Computed values

When Li2NH in #62 is calculated with GGA-PBE, the volume is 8.5 Å^3/atom.
We ran r²SCAN on AuRuMgSc in #216 and found that its volume is 16.7 Å^3/atom.
When MgPbF6 in #148 is calculated with r²SCAN, the volume is 13.8 Å^3/atom. In experiments on it, the volume is 13.88 Å³/atom (diffraction).
When Tl2C15F2 in #6 is calculated with r2SCAN+rVV10, the volume is 11.8 Å^3/atom.
We ran r2SCAN+U on WFeHg2O6 in #2 and found that its volume is 12.2 Å^3/atom.
When SrRh2As2 in I4/mmm is calculated with r²SCAN, the volume is 19.9 Å^3/atom.
We ran r²SCAN on BiSn2Ba3Li3 in #187 (non-spin-polarized) and found that its volume is 32.7 Å^3/atom.
We ran r²SCAN on Be4MoNb in #216 and found that its volume is 11.0 Å^3/atom.
We ran GGA-PBE on KCsTe2 in #225 and found that its volume is 43.2 Å^3/atom.
When GaAuHg2O4 in #10 is calculated with r²SCAN, the volume is 15.0 Å^3/atom.
When HfCoF6 in #225 is calculated with r²SCAN, the volume is 16.3 Å^3/atom.
When MoMn2Cl7 in #5 is calculated with r2SCAN+rVV10, the volume is 23.2 Å^3/atom.